Relaxed structures from a DFT study of Fe on Dy's site in Dy2O3 (Ia-3)

They can include metastable forms and reference structures, such as a clean host or a free molecule. Learned potentials proposed many of the starting structures, and made any amorphous part.

A periodic cell (Dy31FeO48, charge +1, atomic moments summing to 3.9 μB), relaxed in r2SCAN with forces of up to 0.14 eV/Å left:
80
Lattice="0 0 -10.5989 0 10.5989 0 10.5989 0 0" pbc="T T T"
Dy 7.969 2.276 -10.541
Dy 2.64 2.979 -10.542
O 9.308 9.393 -9.81
O 3.824 1.384 -9.562
O 6.806 3.926 -9.55
O 1.491 6.724 -9.569
O 6.357 6.823 -9.251
O 1.24 9.808 -9.331
O 9.595 1.495 -9.212
O 1.044 3.843 -9.213
O 4.178 9.121 -9.235
O 6.677 1.035 -9.092
O 3.911 4.248 -9.111
O 9.234 6.436 -9.112
Dy 0.027 7.999 -8.363
Dy 5.311 2.661 -8.284
Dy 8.344 0.033 -7.972
Dy 2.974 0.052 -7.964
Dy 2.303 5.327 -7.94
Dy 7.615 5.322 -7.95
Dy 0.015 2.656 -7.608
Dy 5.283 7.965 -7.626
O 1.371 1.046 -6.769
O 9.231 4.259 -6.803
O 3.926 6.355 -6.798
O 6.68 9.564 -6.819
O 4.236 1.496 -6.682
O 6.352 3.815 -6.677
O 1.031 6.832 -6.7
O 9.56 9.12 -6.745
O 9.1 1.368 -6.359
O 6.781 6.683 -6.362
O 3.784 9.243 -6.364
O 1.512 3.94 -6.336
Dy 5.298 0 -5.303
Dy 10.597 -0.001 -5.302
Dy 2.651 2.304 -5.269
Dy 7.947 2.985 -5.302
Dy -0.001 5.299 -5.302
Dy 5.298 5.299 -5.303
Dy 2.648 7.613 -5.303
Dy 7.945 8.293 -5.334
O 9.085 6.659 -4.267
O 6.812 1.355 -4.24
O 3.815 3.915 -4.242
O 1.497 9.23 -4.245
O 1.036 1.478 -3.858
O 9.566 3.765 -3.904
O 4.244 6.783 -3.927
O 6.36 9.101 -3.923
O 3.916 1.033 -3.785
O 6.671 4.244 -3.807
O 1.365 6.339 -3.801
O 9.226 9.553 -3.834
Dy 5.313 2.633 -2.979
Dy 10.581 7.942 -2.995
Dy 2.981 5.276 -2.656
Dy 8.293 5.271 -2.663
Dy 7.622 10.546 -2.64
Dy 2.251 10.564 -2.632
Dy 5.285 7.937 -2.32
Dy 10.57 2.6 -2.241
O 1.363 4.161 -1.491
O 6.685 6.35 -1.494
O 3.918 9.563 -1.512
O 6.419 1.477 -1.37
O 4.24 3.775 -1.353
O 9.553 6.755 -1.389
O 1.004 9.103 -1.393
O 9.356 0.791 -1.272
O 3.789 6.672 -1.055
O 9.105 3.874 -1.035
O 6.772 9.215 -1.042
O 1.286 1.205 -0.791
Dy 7.958 7.62 -0.061
Dy 2.627 8.322 -0.062
Fe -0.001 0.002 -0.002
Dy 5.298 0 -0.002
Dy 5.298 5.3 -0.003
Dy 10.597 5.299 -0.002

A periodic cell (Dy31FeO48, charge +3), relaxed in r2SCAN:
80
Lattice="0 0 -10.5989 0 10.5989 0 10.5989 0 0" pbc="T T T"
Fe 0.002 0.009 -10.596
Dy 7.972 2.256 -10.573
Dy 2.655 2.99 -10.541
O 9.318 9.376 -9.839
O 3.836 1.382 -9.561
O 6.829 3.903 -9.565
O 1.492 6.735 -9.571
O 9.845 1.277 -9.377
O 1.217 9.848 -9.325
O 1.039 3.836 -9.219
O 6.354 6.814 -9.249
O 4.156 9.111 -9.242
O 6.734 1.031 -9.107
O 3.917 4.244 -9.104
O 9.237 6.439 -9.113
Dy 5.333 2.661 -8.287
Dy 0.027 7.973 -8.346
Dy 7.625 5.322 -7.952
Dy 8.339 10.567 -7.975
Dy 2.989 0.058 -7.945
Dy 2.312 5.335 -7.94
Dy 0.059 2.657 -7.609
Dy 5.274 7.948 -7.63
O 1.381 1.039 -6.764
O 9.246 4.244 -6.815
O 3.916 6.357 -6.787
O 6.694 9.561 -6.834
O 4.243 1.496 -6.683
O 6.357 3.815 -6.684
O 1.034 6.83 -6.697
O 9.566 9.102 -6.737
O 9.109 1.36 -6.443
O 1.496 3.918 -6.357
O 6.782 6.68 -6.362
O 3.785 9.246 -6.357
Dy 2.66 2.313 -5.266
Dy 7.948 2.973 -5.325
Dy 5.298 5.3 -5.302
Dy 10.597 5.3 -5.301
Dy 2.648 7.626 -5.28
Dy 7.937 8.282 -5.335
Dy 5.299 10.597 -5.301
Dy 10.597 10.596 -5.302
O 6.813 1.352 -4.247
O 3.814 3.917 -4.244
O 9.101 6.678 -4.247
O 1.488 9.238 -4.163
O 1.03 1.493 -3.865
O 9.561 3.767 -3.905
O 4.239 6.783 -3.921
O 6.354 9.101 -3.923
O 3.903 1.035 -3.771
O 6.678 4.239 -3.818
O 1.35 6.356 -3.787
O 9.216 9.557 -3.839
Dy 5.32 2.648 -2.974
Dy 10.539 7.945 -2.988
Dy 2.97 5.276 -2.653
Dy 8.281 5.266 -2.664
Dy 7.609 10.538 -2.658
Dy 2.254 0.025 -2.628
Dy 10.568 2.625 -2.259
Dy 5.266 7.938 -2.319
O 1.359 4.158 -1.492
O 6.678 6.354 -1.499
O 3.865 9.567 -1.499
O 6.439 1.489 -1.363
O 4.243 3.786 -1.355
O 9.556 6.76 -1.384
O 9.375 0.76 -1.283
O 0.766 9.318 -1.226
O 9.101 3.864 -1.034
O 3.766 6.695 -1.041
O 6.761 9.218 -1.043
O 1.279 1.223 -0.756
Dy 7.944 7.613 -0.062
Dy 5.298 5.3 -0.003
Dy 10.597 5.298 -0.003
Dy 2.623 8.34 -0.035
Dy 5.297 10.598 -0.004

A periodic cell (Dy31FeO48, charge +3, atomic moments summing to 3.8 μB), relaxed in r2SCAN:
80
Lattice="0 0 -10.5989 0 10.5989 0 10.5989 0 0" pbc="T T T"
Dy 7.98 2.25 -10.574
Dy 2.644 2.979 -10.538
O 9.314 9.365 -9.823
O 3.839 1.381 -9.559
O 6.827 3.909 -9.559
O 1.492 6.732 -9.568
O 9.825 1.28 -9.37
O 1.228 9.827 -9.322
O 1.041 3.84 -9.219
O 6.355 6.821 -9.249
O 4.159 9.11 -9.239
O 6.731 1.034 -9.108
O 3.919 4.246 -9.107
O 9.235 6.436 -9.113
Dy 0.026 7.981 -8.351
Dy 5.328 2.656 -8.29
Dy 2.978 0.063 -7.955
Dy 7.625 5.322 -7.959
Dy 8.346 10.568 -7.983
Dy 2.309 5.33 -7.944
Dy 0.062 2.646 -7.62
Dy 5.274 7.957 -7.629
O 1.381 1.042 -6.76
O 9.246 4.243 -6.823
O 3.919 6.361 -6.786
O 6.688 9.556 -6.832
O 4.246 1.494 -6.681
O 6.36 3.815 -6.682
O 1.04 6.829 -6.691
O 9.565 9.105 -6.734
O 9.109 1.362 -6.441
O 1.493 3.919 -6.355
O 6.782 6.679 -6.364
O 3.776 9.247 -6.358
Dy 5.299 -0.001 -5.301
Dy 10.597 -0.001 -5.302
Dy 2.654 2.31 -5.271
Dy 7.956 2.972 -5.325
Dy 5.298 5.299 -5.302
Dy 10.597 5.3 -5.301
Dy 2.64 7.625 -5.279
Dy 7.943 8.287 -5.332
O 6.821 1.351 -4.246
O 3.814 3.919 -4.24
O 9.102 6.678 -4.248
O 1.487 9.236 -4.166
O 1.032 1.492 -3.869
O 9.556 3.769 -3.912
O 4.237 6.783 -3.923
O 6.351 9.103 -3.923
O 3.909 1.042 -3.772
O 6.678 4.238 -3.819
O 1.351 6.355 -3.78
O 9.215 9.556 -3.842
Dy 5.323 2.642 -2.975
Dy 10.536 7.954 -2.981
Dy 8.286 5.269 -2.659
Dy 2.248 0.026 -2.621
Dy 2.971 5.276 -2.645
Dy 7.62 10.536 -2.648
Dy 10.567 2.617 -2.255
Dy 5.269 7.943 -2.313
O 1.362 4.16 -1.491
O 6.677 6.353 -1.497
O 3.866 9.566 -1.497
O 6.436 1.488 -1.365
O 4.242 3.778 -1.354
O 9.555 6.758 -1.385
O 9.364 0.777 -1.285
O 0.779 9.314 -1.238
O 9.104 3.867 -1.036
O 3.768 6.689 -1.045
O 6.758 9.217 -1.045
O 1.279 1.231 -0.775
Dy 7.953 7.62 -0.064
Fe 0 0.004 0
Dy 5.299 5.3 -0.003
Dy 10.597 5.299 -0.003
Dy 2.614 8.347 -0.034
Dy 5.298 10.598 -0.002

A periodic cell (Dy31FeO48, charge -3, atomic moments summing to 2.2 μB), relaxed in r2SCAN with forces of up to 0.16 eV/Å left:
80
Lattice="0 0 -10.5989 0 10.5989 0 10.5989 0 0" pbc="T T T"
Dy 7.934 7.601 -10.588
Dy 2.622 8.32 -10.589
Dy 5.347 10.588 -10.593
Dy 2.538 2.906 -10.47
Fe 0.667 0.671 -9.928
O 3.974 1.414 -9.601
O 6.799 3.921 -9.573
O 1.492 6.716 -9.546
O 8.878 9.075 -9.355
O 9.525 1.512 -9.255
O 0.998 3.975 -9.185
O 6.306 6.776 -9.231
O 4.267 9.148 -9.212
O 6.716 1.054 -9.107
O 3.92 4.26 -9.07
O 9.216 6.303 -9.123
O 1.344 9.525 -9.086
Dy 5.333 2.651 -8.308
Dy 10.549 8.008 -8.328
Dy 2.908 0.129 -8.06
Dy 8.319 0.009 -7.977
Dy 7.619 5.283 -7.965
Dy 2.29 5.334 -7.948
Dy 0.129 2.54 -7.691
Dy 5.291 7.984 -7.613
O 9.225 4.253 -6.805
O 3.936 6.36 -6.788
O 6.671 9.572 -6.793
O 4.261 1.529 -6.677
O 6.359 3.81 -6.663
O 1.027 6.801 -6.678
O 1.414 0.999 -6.625
O 9.576 9.111 -6.621
O 6.792 6.674 -6.356
O 9.147 1.388 -6.334
O 1.529 3.921 -6.338
O 3.794 9.226 -6.346
Dy 10.586 0.007 -5.253
Dy 2.651 2.291 -5.265
Dy 7.984 2.986 -5.308
Dy 5.301 5.302 -5.297
Dy 10.592 5.277 -5.336
Dy 2.634 7.62 -5.315
Dy 7.947 8.293 -5.309
Dy 5.264 10.592 -5.322
O 6.776 1.368 -4.292
O 9.076 6.64 -4.289
O 1.474 9.217 -4.297
O 3.811 3.937 -4.239
O 6.311 9.076 -3.959
O 1.053 1.493 -3.883
O 9.571 3.807 -3.928
O 4.244 6.793 -3.925
O 3.921 1.026 -3.798
O 6.674 4.244 -3.807
O 1.368 6.307 -3.823
O 9.198 9.518 -3.788
Dy 5.283 2.635 -2.98
Dy 0.011 7.934 -2.998
Dy 7.601 0.011 -2.665
Dy 8.293 5.291 -2.652
Dy 2.986 5.292 -2.614
Dy 2.271 10.549 -2.59
Dy 0.008 2.622 -2.28
Dy 5.29 7.947 -2.306
O 9.075 1.244 -1.72
O 1.387 4.265 -1.452
O 6.639 6.31 -1.523
O 1.245 8.877 -1.525
O 3.979 9.577 -1.488
O 6.304 1.476 -1.383
O 4.252 3.794 -1.373
O 9.518 6.811 -1.4
O 1.509 1.343 -1.074
O 6.81 9.198 -1.082
O 9.111 3.979 -1.022
O 3.807 6.672 -1.026
Dy 8.009 2.272 -0.05
Dy 0.006 5.347 -0.012
Dy 5.275 5.263 -0.007

A periodic cell (Dy31FeO48, charge -3, atomic moments summing to 3.7 μB), relaxed in r2SCAN with forces of up to 0.15 eV/Å left:
80
Lattice="0 0 -10.5989 0 10.5989 0 10.5989 0 0" pbc="T T T"
Fe 0.077 0.056 -10.557
Dy 7.966 7.629 -10.591
Dy 2.595 8.306 -10.587
Dy 8.092 2.322 -10.515
Dy 10.504 5.201 -10.511
O 3.829 1.373 -9.558
O 6.679 3.901 -9.636
O 1.473 6.64 -9.556
O 9.024 9.141 -9.465
O 9.639 1.336 -9.239
O 1.131 3.791 -9.21
O 6.341 6.768 -9.237
O 4.28 9.108 -9.229
O 6.696 1.036 -9.1
O 3.93 4.27 -9.092
O 9.208 6.38 -9.097
O 1.417 9.466 -9.04
Dy 5.305 2.643 -8.315
Dy 10.585 7.981 -8.315
Dy 7.676 5.177 -8.053
Dy 2.95 0.003 -7.984
Dy 2.305 5.304 -7.954
Dy 8.333 10.576 -7.991
Dy 10.495 2.696 -7.714
Dy 5.326 7.942 -7.624
O 1.357 1.062 -6.806
O 3.935 6.356 -6.798
O 6.673 9.545 -6.792
O 4.251 1.502 -6.674
O 6.346 3.783 -6.686
O 9.216 4.311 -6.677
O 1.051 6.801 -6.66
O 9.566 9.102 -6.644
O 6.817 6.647 -6.362
O 3.806 9.23 -6.353
O 9.098 1.39 -6.343
O 1.482 3.938 -6.348
Dy 5.299 0.004 -5.308
Dy 10.596 0.02 -5.317
Dy 2.628 2.311 -5.323
Dy 7.961 2.995 -5.291
Dy 0.009 5.31 -5.277
Dy 5.315 5.301 -5.323
Dy 2.64 7.624 -5.303
Dy 7.95 8.284 -5.304
O 6.788 1.371 -4.252
O 3.795 3.935 -4.266
O 1.477 9.231 -4.273
O 9.105 6.686 -4.243
O 1.036 1.499 -3.955
O 9.56 3.814 -3.922
O 4.254 6.796 -3.94
O 6.336 9.101 -3.937
O 3.92 1.046 -3.817
O 6.659 4.251 -3.812
O 1.375 6.375 -3.783
O 9.217 9.56 -3.811
Dy 5.29 2.637 -2.979
Dy 10.591 7.983 -2.937
Dy 8.283 5.307 -2.653
Dy 2.273 0.002 -2.614
Dy 7.642 0.032 -2.61
Dy 2.966 5.302 -2.637
Dy 0.006 2.622 -2.296
Dy 5.285 7.963 -2.312
O 9.192 1.137 -1.56
O 1.36 4.279 -1.47
O 6.64 6.346 -1.523
O 3.932 9.57 -1.491
O 6.331 1.507 -1.363
O 4.239 3.816 -1.388
O 9.535 6.773 -1.363
O 1.087 9.085 -1.385
O 1.558 1.422 -1.13
O 9.079 3.934 -1.121
O 3.78 6.688 -1.062
O 6.783 9.224 -1.058
Dy 5.32 0.012 -0.005
Dy 2.631 2.96 -0.014
Dy 5.272 5.306 -0.011

A periodic cell (Dy31FeO48, charge -2, atomic moments summing to 3.1 μB), relaxed in r2SCAN with forces of up to 0.14 eV/Å left:
80
Lattice="0 0 -10.5989 0 10.5989 0 10.5989 0 0" pbc="T T T"
Dy 7.944 7.609 -10.591
Dy 5.336 10.59 -10.595
Dy 2.612 2.956 -10.538
Fe 0.593 0.53 -9.984
O 3.916 1.399 -9.571
O 6.801 3.921 -9.571
O 1.49 6.708 -9.542
O 8.899 9.085 -9.361
O 9.55 1.513 -9.262
O 1.036 3.887 -9.214
O 6.319 6.776 -9.231
O 4.261 9.136 -9.207
O 6.704 1.055 -9.107
O 3.927 4.259 -9.082
O 9.229 6.3 -9.115
O 1.348 9.577 -9.088
Dy 5.335 2.653 -8.304
Dy 10.547 7.997 -8.325
Dy 8.304 0.002 -7.974
Dy 2.978 0.078 -7.992
Dy 2.296 5.326 -7.95
Dy 7.619 5.283 -7.965
Dy 0.073 2.58 -7.652
Dy 5.302 7.969 -7.613
O 9.236 4.237 -6.815
O 3.933 6.355 -6.793
O 6.669 9.569 -6.788
O 1.403 1.022 -6.687
O 4.26 1.521 -6.67
O 6.357 3.809 -6.665
O 1.03 6.803 -6.683
O 9.579 9.11 -6.627
O 6.797 6.671 -6.356
O 3.792 9.235 -6.359
O 9.138 1.387 -6.338
O 1.518 3.922 -6.347
Dy 10.591 0.005 -5.263
Dy 2.647 2.295 -5.264
Dy 7.972 2.985 -5.302
Dy 5.304 5.304 -5.296
Dy 10.592 5.289 -5.329
Dy 2.633 7.62 -5.314
Dy 7.952 8.294 -5.303
Dy 5.274 10.592 -5.301
O 6.774 1.369 -4.283
O 9.083 6.647 -4.284
O 1.488 9.231 -4.289
O 3.807 3.936 -4.245
O 6.317 9.08 -3.954
O 1.05 1.496 -3.889
O 9.563 3.815 -3.935
O 4.245 6.8 -3.93
O 3.912 1.029 -3.788
O 6.671 4.245 -3.804
O 1.371 6.318 -3.829
O 9.209 9.529 -3.793
Dy 5.286 2.634 -2.986
Dy 0.012 7.942 -2.99
Dy 7.609 0.011 -2.656
Dy 8.293 5.299 -2.651
Dy 2.986 5.303 -2.632
Dy 2.253 10.565 -2.579
Dy 10.589 2.637 -2.293
Dy 5.294 7.955 -2.307
O 9.082 1.24 -1.705
O 1.393 4.269 -1.468
O 6.644 6.32 -1.521
O 1.237 8.896 -1.506
O 3.966 9.582 -1.485
O 6.296 1.482 -1.376
O 4.242 3.79 -1.367
O 9.533 6.804 -1.39
O 6.804 9.207 -1.069
O 1.456 1.374 -1.016
O 9.11 3.978 -1.023
O 3.811 6.672 -1.032
Dy 8.001 2.272 -0.05
Dy 0.008 5.33 -0.012
Dy 5.294 5.278 -0.007
Dy 2.636 8.301 -0.003

A periodic cell (Dy31FeO48, atomic moments summing to 4.9 μB), relaxed in r2SCAN with forces of up to 0.15 eV/Å left:
80
Lattice="0 0 -10.5989 0 10.5989 0 10.5989 0 0" pbc="T T T"
Dy 7.994 2.252 -10.585
Dy 2.632 2.974 -10.577
O 9.188 9.281 -9.676
O 3.828 1.38 -9.555
O 6.814 3.917 -9.561
O 1.493 6.701 -9.567
O 9.672 1.41 -9.283
O 1.045 3.828 -9.221
O 6.351 6.809 -9.24
O 4.218 9.111 -9.233
O 1.317 9.673 -9.192
O 6.701 1.034 -9.107
O 3.928 4.254 -9.098
O 9.23 6.38 -9.113
Dy 5.317 2.652 -8.295
Dy 0.015 7.995 -8.349
Dy 2.974 0.024 -7.968
Dy 7.615 5.307 -7.959
Dy 8.345 10.581 -7.998
Dy 2.304 5.317 -7.948
Dy 0.023 2.633 -7.626
Dy 5.29 7.956 -7.619
O 1.378 1.046 -6.773
O 9.237 4.246 -6.812
O 3.923 6.353 -6.792
O 6.68 9.558 -6.818
O 4.254 1.503 -6.673
O 6.352 3.809 -6.677
O 1.04 6.816 -6.684
O 9.563 9.104 -6.704
O 9.109 1.367 -6.383
O 6.789 6.673 -6.356
O 3.788 9.236 -6.355
O 1.502 3.929 -6.346
Dy 5.298 0 -5.302
Dy 10.597 0 -5.302
Dy 2.652 2.305 -5.284
Dy 7.955 2.982 -5.311
Dy 5.298 5.299 -5.302
Dy 10.597 5.299 -5.302
Dy 2.641 7.616 -5.293
Dy 7.944 8.293 -5.32
O 9.094 6.669 -4.257
O 6.808 1.362 -4.249
O 3.807 3.925 -4.248
O 1.487 9.231 -4.221
O 1.033 1.494 -3.899
O 9.557 3.783 -3.92
O 4.245 6.789 -3.928
O 6.343 9.095 -3.931
O 3.916 1.041 -3.786
O 6.673 4.246 -3.812
O 1.36 6.352 -3.792
O 9.218 9.552 -3.831
Dy 5.307 2.643 -2.986
Dy 10.574 7.965 -2.978
Dy 8.292 5.281 -2.655
Dy 2.251 0.016 -2.605
Dy 2.981 5.292 -2.645
Dy 7.623 10.575 -2.636
Dy 10.58 2.603 -2.255
Dy 5.279 7.946 -2.308
O 1.366 4.218 -1.492
O 6.669 6.345 -1.506
O 3.896 9.565 -1.497
O 9.279 0.925 -1.412
O 6.378 1.488 -1.371
O 4.245 3.789 -1.364
O 9.551 6.771 -1.383
O 0.925 9.188 -1.321
O 9.103 3.897 -1.036
O 3.782 6.681 -1.042
O 6.769 9.218 -1.049
O 1.409 1.317 -0.928
Dy 5.298 -0.001 -0.002
Fe 10.597 0 -0.002
Dy 5.298 5.299 -0.003
Dy 10.598 5.299 -0.003
Dy 7.964 7.624 -0.026
Dy 2.602 8.346 -0.019

A periodic cell (Dy31FeO48, charge +2, atomic moments summing to 3 μB), relaxed in r2SCAN with forces of up to 0.11 eV/Å left:
80
Lattice="0 0 -10.5989 0 10.5989 0 10.5989 0 0" pbc="T T T"
Dy 7.976 2.25 -10.575
Dy 2.648 2.983 -10.541
O 9.308 9.357 -9.813
O 3.841 1.381 -9.56
O 6.827 3.909 -9.564
O 1.493 6.732 -9.568
O 9.83 1.274 -9.373
O 1.236 9.817 -9.316
O 1.039 3.84 -9.22
O 6.353 6.82 -9.249
O 4.161 9.108 -9.239
O 6.733 1.032 -9.108
O 3.919 4.245 -9.103
O 9.235 6.434 -9.112
Dy 5.331 2.661 -8.289
Dy 0.027 7.978 -8.35
Dy 2.983 0.06 -7.951
Dy 7.619 5.319 -7.956
Dy 8.345 10.567 -7.979
Dy 2.311 5.331 -7.941
Dy 0.061 2.65 -7.617
Dy 5.277 7.95 -7.622
O 1.381 1.04 -6.76
O 9.246 4.244 -6.822
O 3.917 6.359 -6.786
O 6.688 9.56 -6.83
O 4.245 1.497 -6.682
O 6.359 3.815 -6.682
O 1.037 6.826 -6.691
O 9.565 9.103 -6.732
O 9.11 1.363 -6.441
O 1.494 3.918 -6.357
O 6.782 6.68 -6.361
O 3.778 9.247 -6.357
Dy 5.298 0 -5.302
Dy 10.598 -0.001 -5.302
Dy 2.66 2.312 -5.272
Dy 7.952 2.978 -5.323
Dy 5.298 5.299 -5.302
Dy 10.598 5.299 -5.302
Dy 2.645 7.62 -5.281
Dy 7.936 8.286 -5.332
O 6.818 1.351 -4.247
O 3.814 3.918 -4.242
O 9.102 6.68 -4.247
O 1.487 9.236 -4.163
O 1.032 1.495 -3.872
O 9.559 3.772 -3.913
O 4.238 6.783 -3.922
O 6.351 9.102 -3.922
O 3.909 1.038 -3.773
O 6.68 4.24 -3.818
O 1.351 6.354 -3.781
O 9.215 9.558 -3.843
Dy 5.319 2.648 -2.982
Dy 10.536 7.948 -2.987
Dy 8.285 5.267 -2.662
Dy 7.614 10.538 -2.653
Dy 2.251 0.032 -2.625
Dy 2.978 5.279 -2.648
Dy 10.57 2.621 -2.254
Dy 5.265 7.937 -2.314
O 1.362 4.164 -1.492
O 6.677 6.353 -1.5
O 3.864 9.567 -1.496
O 6.435 1.49 -1.365
O 4.243 3.779 -1.355
O 9.557 6.758 -1.384
O 9.361 0.782 -1.287
O 0.767 9.324 -1.231
O 9.103 3.866 -1.035
O 3.769 6.689 -1.04
O 6.756 9.216 -1.044
O 1.288 1.241 -0.79
Dy 7.949 7.615 -0.062
Dy 5.298 -0.001 -0.003
Fe 10.597 0 -0.002
Dy 5.298 5.299 -0.002
Dy 10.597 5.299 -0.003
Dy 2.62 8.348 -0.029

A periodic cell (Dy31FeO48, charge -1, atomic moments summing to 3.9 μB), relaxed in r2SCAN with forces of up to 0.16 eV/Å left:
80
Lattice="0 0 -10.5989 0 10.5989 0 10.5989 0 0" pbc="T T T"
Dy 0.024 0.021 -10.588
Dy 7.939 2.3 -10.597
Dy 5.297 5.311 -10.597
Dy 2.672 8.307 -10.579
Dy 5.257 -0.001 -10.537
O 3.966 1.533 -9.776
O 6.794 3.933 -9.573
O 1.492 6.678 -9.554
O 9.121 9.231 -9.554
O 4.265 9.035 -9.257
O 9.568 1.497 -9.222
O 1.038 3.809 -9.229
O 6.358 6.806 -9.224
O 6.705 1.031 -9.093
O 3.917 4.302 -9.103
O 9.233 6.347 -9.109
O 1.392 9.565 -9.054
Dy 5.257 2.606 -8.316
Dy 0.002 7.947 -8.283
Dy 2.301 5.299 -7.957
Dy 7.601 5.297 -7.957
Dy 8.303 0 -7.948
Dy 0.035 2.625 -7.612
Dy 5.276 7.985 -7.629
Fe 2.539 10.167 -7.626
O 1.433 0.962 -6.815
O 9.251 4.241 -6.819
O 3.91 6.37 -6.801
O 6.671 9.558 -6.803
O 6.376 3.843 -6.691
O 1.025 6.772 -6.668
O 9.541 9.085 -6.664
O 4.38 1.657 -6.557
O 1.503 3.903 -6.351
O 3.746 9.27 -6.364
O 9.134 1.365 -6.344
O 6.789 6.68 -6.348
Dy 5.283 0.048 -5.359
Dy 2.691 2.294 -5.324
Dy 7.939 2.99 -5.327
Dy -0.001 5.282 -5.3
Dy 5.295 5.295 -5.326
Dy 2.631 7.615 -5.31
Dy 7.927 8.291 -5.295
Dy 0.016 10.576 -5.297
O 6.801 1.377 -4.268
O 3.797 3.936 -4.261
O 9.1 6.665 -4.258
O 1.496 9.218 -4.227
O 1.038 1.486 -3.941
O 9.54 3.796 -3.937
O 4.251 6.812 -3.944
O 6.335 9.118 -3.937
O 3.927 1.039 -3.788
O 6.668 4.258 -3.818
O 1.364 6.352 -3.817
O 9.231 9.548 -3.805
Dy 5.302 2.648 -2.99
Dy 10.593 7.95 -2.981
Dy 2.998 5.314 -2.663
Dy 8.283 5.295 -2.655
Dy 2.31 0.008 -2.639
Dy 7.598 0.002 -2.649
Dy 0 2.647 -2.318
Dy 5.3 7.969 -2.313
O 9.241 1.032 -1.486
O 1.358 4.278 -1.532
O 6.673 6.348 -1.503
O 3.922 9.553 -1.502
O 6.37 1.498 -1.389
O 4.265 3.85 -1.403
O 9.551 6.79 -1.375
O 1.035 9.111 -1.353
O 1.486 1.391 -1.058
O 9.101 3.922 -1.052
O 3.799 6.687 -1.052
O 6.809 9.221 -1.062
Dy 2.673 3.007 -0.018
Dy 10.597 5.296 -0.004
Dy 7.951 7.618 -0.007

A periodic cell (Dy31FeO48, charge +1, atomic moments summing to 3.9 μB), relaxed in r2SCAN with forces of up to 0.29 eV/Å left:
80
Lattice="0 0 -10.5989 0 10.5989 0 10.5989 0 0" pbc="T T T"
Dy 2.602 2.992 -10.588
Dy 10.593 5.321 -10.592
Dy 7.967 7.621 -10.592
Dy 2.649 8.342 -10.558
Dy 0.058 0.033 -10.545
O 9.146 9.242 -9.555
O 6.784 3.929 -9.545
O 1.505 6.695 -9.546
O 3.613 1.214 -9.334
O 9.54 1.503 -9.221
O 1.036 3.821 -9.231
O 6.313 6.827 -9.234
O 4.243 9.232 -9.151
O 6.65 1.055 -9.111
O 3.922 4.205 -9.1
O 9.221 6.369 -9.092
O 1.485 9.624 -9.033
Dy 5.309 2.652 -8.283
Dy 0.046 7.991 -8.281
Fe 3.247 0.003 -7.953
Dy 8.29 0 -7.952
Dy 7.619 5.3 -7.952
Dy 2.306 5.3 -7.95
Dy 0.032 2.617 -7.616
Dy 5.306 7.946 -7.632
O 1.431 1.007 -6.838
O 4.195 1.318 -6.798
O 9.212 4.236 -6.8
O 3.92 6.394 -6.802
O 6.647 9.541 -6.796
O 6.298 3.758 -6.668
O 1.035 6.78 -6.669
O 9.54 9.097 -6.68
O 3.605 9.372 -6.588
O 1.5 3.915 -6.352
O 6.788 6.661 -6.356
O 9.123 1.359 -6.346
Dy 0.043 10.577 -5.351
Dy 2.626 2.256 -5.344
Dy 7.96 2.98 -5.308
Dy 5.285 5.304 -5.297
Dy 10.589 5.283 -5.306
Dy 2.6 7.61 -5.314
Dy 7.96 8.278 -5.301
Dy 5.323 10.588 -5.288
O 6.771 1.35 -4.286
O 3.794 3.916 -4.27
O 9.108 6.667 -4.252
O 1.516 9.222 -4.243
O 1.052 1.494 -3.954
O 3.928 1.029 -3.851
O 9.546 3.795 -3.927
O 4.237 6.818 -3.943
O 6.328 9.1 -3.935
O 6.664 4.249 -3.812
O 1.377 6.352 -3.826
O 9.232 9.549 -3.812
Dy 5.281 2.654 -3.007
Dy 10.597 7.956 -2.98
Dy 2.312 0.001 -2.652
Dy 7.625 0 -2.652
Dy 2.984 5.299 -2.653
Dy 8.284 5.3 -2.65
Dy 10.597 2.647 -2.317
Dy 5.286 7.944 -2.301
O 9.239 1.046 -1.488
O 1.379 4.252 -1.473
O 6.667 6.351 -1.489
O 3.934 9.572 -1.471
O 6.334 1.5 -1.377
O 4.237 3.781 -1.362
O 9.548 6.805 -1.371
O 1.056 9.112 -1.34
O 1.521 1.382 -1.06
O 9.109 3.934 -1.044
O 3.8 6.683 -1.036
O 6.781 9.246 -1.025
Dy 5.324 0.001 -0.018
Dy 7.96 2.316 -0.005
Dy 5.29 5.295 -0.009
